We ran r²SCAN on a tetragonal LiBe<sub>4</sub>H<sub>4</sub>(BH<sub>4</sub>)<sub>5</sub>(100) slab (space group P-4) and found that its surface energy γ is 0.1 J/m^2.

We ran G0W0@HSE06 on orthorhombic TlMgGaF<sub>6</sub> (space group Imma) and found that its smallest direct quasiparticle gap from G0W0 on top of HSE06 is 9.55 eV and its minimum direct gap minus fundamental gap (G0W0 on HSE06) is 0.01 eV.

When monoclinic HfZr<sub>4</sub>C<sub>4</sub> (space group C2) (spin polarization neglected) is calculated with r²SCAN, the cell volume per atom is 14 Å^3/atom.

When monoclinic bismuth ferrite (BiFeO<sub>3</sub>) (space group Cc) is calculated with r²SCAN, the highest magnetic moment on any atom is 3.73 μB, the saturation magnetization is 0.00 T and the energy gain of the FM state over the most stable alternative spin configuration is -208.5 meV per magnetic atom. When BiFeO3 (R3c) is measured, the saturation magnetisation is 0.03213 T (298 K, weak ferromagnetism of thin film, fields up to 10 kOe, VSM). When BiFeO3 (rhombohedrally distorted perovskite, R3c) is measured, the ordered moment is 4.11 μB (single crystal, for Fe).

We ran HSE06 on rhombohedral lithium indium diselenide (LiInSe<sub>2</sub>) (space group R-3m) and found that its magnetic moment is 0.0 Bohr magnetons per atom.

We ran r²SCAN on BaAlRhO4 (space group P21/m) and found that its magnetic moment is 0.0 Bohr magnetons per atom.

We ran r²SCAN on cubic Zn<sub>6</sub>TcO<sub>8</sub> (space group Fm-3m) and found that its highest magnetic moment on any atom is 1.75 μB, its saturation magnetization is 0.00 T and its energy gain of the FM state over the most stable alternative spin configuration is -9 meV per magnetic atom.

We ran r2SCAN+rVV10 on orthorhombic AuP (space group Imma) (spin polarization neglected) and found that its ΔH<sub>f</sub> is -0.1 eV atom⁻¹.

We ran r2SCAN+U on orthorhombic CuFeTeO<sub>5</sub>F (space group Pna2<sub>1</sub>) and found that its highest magnetic moment on any atom is 3.97 μB, its saturation magnetization is 0.00 T and its energy gain of the FM state over the most stable alternative spin configuration is -37 meV per magnetic atom.

We ran r2SCAN+U on BiNi2ScO6 (space group R3) and found that its ΔH<sub>f</sub> is -1.8 eV atom⁻¹.

When TiTaB2N (space group P3m1) is calculated with PBEsol, the K<sub>0</sub> is 299 GPa.

We ran HSE06 on K3SrV3O3H9F23 (space group P3) and found that its magnetic moment is 0.0 Bohr magnetons per atom.

We ran r²SCAN on tetragonal Zr<sub>3</sub>Co<sub>4</sub>Si<sub>4</sub> (space group I4/mmm) and found that its rigidity modulus is 118 GPa and its Young modulus is 291 GPa.

When Y2Mg2O5 (space group P-3m1) is calculated with r²SCAN, the magnetic moment is 0.0 Bohr magnetons per atom.

We ran r²SCAN on InYBa<sub>3</sub>Sb<sub>4</sub> (space group P6<sub>3</sub>/mmc, no. 194) and found that its ρ is 5.42 g cm⁻³, its ΔE vs. competing phases is 285 meV/atom, its cohesive energy E<sub>c</sub> is 3.44 eV atom⁻¹ and its DOS at E<sub>F</sub> is 0.54 per eV per atom.

We ran PBEsol+DMFT at 600 K with U = 6 eV, paramagnetic on tetragonal LuNiO<sub>2</sub> (space group I4<sub>1</sub>/amd) (u: 6.0, double counting: following, bands: pbesol, kelvin: 600) and found that its paramagnetic DMFT band gap is 1.6 eV, its largest long-time local moment (z component, paramagnetic DMFT) is 0.94 μB and its largest equal-time local moment ⟨m_z²⟩^(1/2) from dynamical mean-field theory (DMFT) is 1.06 μB.

When orthorhombic NaCuMn<sub>2</sub>Se<sub>3</sub> (space group Cmcm) is calculated with r²SCAN, the cell volume per atom is 22 Å^3/atom.

We ran r²SCAN on Sr3Y2Fe2Nb2As2N6S (space group I4/mmm) and found that its ρ is 5.43 g cm⁻³ and its cohesive energy E<sub>c</sub> is 5.46 eV atom⁻¹.

We ran r2SCAN+rVV10 on InVO4 (space group Cmcm) and found that its ρ is 4.77 g cm⁻³, its ΔE vs. competing phases is -55 meV/atom and its cohesive energy E<sub>c</sub> is 5.48 eV atom⁻¹. Experimentally, InVO4 (phase not stated) has a density of 4.61 g/cm³ (crystalline phase).

When orthorhombic ruthenium trioxide (RuO<sub>3</sub>) (space group Ama2) is calculated with r²SCAN, the magnetic moment is 0.0 Bohr magnetons per atom.

We ran HSE06 on tetragonal LaMnAsTe (space group I-4m2) and found that its calculated minimum vertical gap between the valence and conduction bands is 0.65 eV and its calculated electronic band gap E<sub>g</sub> with SOC included is 0.33 eV.

When triclinic AlWO<sub>4</sub> (space group P-1) is calculated with G0W0@r2SCAN, the minimum direct G0W0 band gap (r2SCAN starting point) is 2.26 eV and the smallest vertical gap minus band gap by single-shot GW on r2SCAN orbitals is 0.17 eV.

We ran r2SCAN+U on orthorhombic CdFe<sub>2</sub>HfO<sub>6</sub> (space group Pbcm) and found that its calculated minimum vertical gap between the valence and conduction bands is 1.75 eV.

We ran r²SCAN on trigonal K<sub>3</sub>Rh<sub>2</sub> (space group P3) (remark: the magnetic order is undecided) and found that its magnetic moment is 0.0 Bohr magnetons per atom.

We ran PBEsol on rhombohedral Nb<sub>8</sub>Fe<sub>15</sub>Ru (space group R-3m) (remark: the magnetic order is undecided) and found that its highest magnetic moment on any atom is 1.39 μB, its saturation magnetization is 0.00 T, its abs(P(E<sub>F</sub>)) is 0.00 % and its energy gain of the FM state over the most stable alternative spin configuration is -4 meV per magnetic atom.

When trigonal YMo<sub>2</sub>N<sub>3</sub> (space group P-31m) is calculated with r²SCAN, the cell volume per atom is 12 Å^3/atom.

We ran r²SCAN on AlMo2N5 (space group P2/c) and found that its magnetic moment is 0.0 Bohr magnetons per atom.

When Sr3LaWN5 (space group C2/c) is calculated with r²SCAN, the ρ is 6.11 g cm⁻³, the ΔE vs. competing phases is 81 meV/atom and the cohesive energy E<sub>c</sub> is 5.29 eV atom⁻¹.

We ran r²SCAN on orthorhombic YFeBC (space group Pmc2<sub>1</sub>) and found that its magnetic moment is 0.5 Bohr magnetons per atom.

We ran r²SCAN on BaTi2Se5 (space group Cm) and found that its cell volume per atom is 25 Å^3/atom.

When monoclinic GeV<sub>2</sub>Se<sub>5</sub> (space group C2/m) is calculated with r2SCAN+rVV10, the ρ is 5.32 g cm⁻³, the ΔE vs. competing phases is 50 meV/atom and the cohesive energy E<sub>c</sub> is 4.12 eV atom⁻¹.

When cubic BaSc<sub>2</sub>O<sub>4</sub> (space group Fd-3m) is calculated with PBEsol, the rigidity modulus is 32 GPa and the Young modulus is 89 GPa.